{"compound": "Ga3PAsSb", "space_group": "P21", "system": "Te substituting for Sb, 1 in 8", "method": "DFT (LDA)", "calculated largest spacing between adjacent energy levels near the Fermi level [eV]": 0.279, "calculated occupied-unoccupied gap [eV]": 0.000}
{"compound": "Bi3AsS6", "space_group": "Cmc21", "system": "Te substituting for S (next to 1 As and 3 Bi), 1 in 24", "method": "DFT (PBEsol)", "calculated largest spacing between adjacent energy levels near the Fermi level [eV]": 0.978, "calculated occupied-unoccupied gap [eV]": 0.978}
{"compound": "ZnCdS₂", "space_group": "Pmm2, #25", "system": "neutral O at an interstitial site, 24-atom supercell", "method": "hybrid DFT (HSE06)", "calculated largest spacing between adjacent energy levels near the Fermi level [eV]": 2.253, "calculated occupied-unoccupied gap [eV]": 2.253}
{"compound": "Al₅InP₂As₄", "space_group": "P1, #1", "system": "neutral In-on-Al antisite (site 4 of 5), 24-atom supercell", "method": "r2SCAN+D3(BJ)-ATM", "calculated largest spacing between adjacent energy levels near the Fermi level [eV]": 1.995, "calculated occupied-unoccupied gap [eV]": 1.995}
{"compound": "Hf₂Se₃Te", "space_group": "P2/m, #10", "system": "neutral O at an interstitial site, 24-atom supercell", "method": "MN15", "remark": "doubtful", "calculated largest spacing between adjacent energy levels near the Fermi level [eV]": 1.008, "calculated occupied-unoccupied gap [eV]": 1.008}
{"compound": "Y2C3N6", "space_group": "C2/m", "system": "Ge substituting for C (site 1 of 2), 1 in 9", "method": "SCAN+rVV10", "calculated largest spacing between adjacent energy levels near the Fermi level [eV]": 2.922, "calculated occupied-unoccupied gap [eV]": 2.922}
{"compound": "VBaF₆", "space_group": "R3̄m, #166", "system": "In substitutional on vanadium, 12.5% In-doped", "method": "AM05", "calculated largest spacing between adjacent energy levels near the Fermi level [eV]": 2.737, "calculated occupied-unoccupied gap [eV]": 0.000}
{"compound": "NaHS", "space_group": "R3m", "system": "Sb substituting for S, 1 in 12", "method": "hybrid DFT (HSE06)", "calculated largest spacing between adjacent energy levels near the Fermi level [eV]": 2.366, "calculated occupied-unoccupied gap [eV]": 0.000, "total spin magnetic moment of the cell [Bohr magnetons]": 1, "largest on-site spin moment [Bohr magnetons]": 0.530}
{"compound": "KTeOF₃", "space_group": "P2₁, #4", "system": "neutral F monovacancy (site 1 of 3), 24-atom supercell", "method": "DFT (PBEsol)", "calculated largest spacing between adjacent energy levels near the Fermi level [eV]": 2.663, "calculated occupied-unoccupied gap [eV]": 0.731}
{"compound": "Zn₈S₃Se₂Te₃", "space_group": "Pm, #6", "method": "HSEsol", "calculated largest spacing between adjacent energy levels near the Fermi level [eV]": 1.753, "calculated occupied-unoccupied gap [eV]": 1.753}
{"compound": "β-CuCNS", "space_group": "P6₃mc, #186", "system": "Se substitutional on C, 1/8 substitution", "method": "hybrid DFT (HSE06)", "calculated largest spacing between adjacent energy levels near the Fermi level [eV]": 1.611, "calculated occupied-unoccupied gap [eV]": 1.349, "observed": "undoped CuCNS (P63mc): band gap = 3.6 eV"}
{"compound": "TiCsO₆I", "space_group": "P312, #149", "system": "neutral O monovacancy, 27-atom supercell", "method": "hybrid DFT (HSE06)", "calculated largest spacing between adjacent energy levels near the Fermi level [eV]": 3.623, "calculated occupied-unoccupied gap [eV]": 3.623}